DFT results

With r2SCAN, we obtain for MnNi$_{2}$Pd$_{8}$ [C2/m] a density of 10.8 g/cm³.
With r2SCAN, we obtain for NASICON-type Na$_{4}$Zr$_{2}$Ge$_{3}$O$_{12}$ a volume of 13.8 Å³/atom. Experiment gives Na4Zr2Ge3O12 (R-3) a volume of 13.77 Å³/atom (diffraction).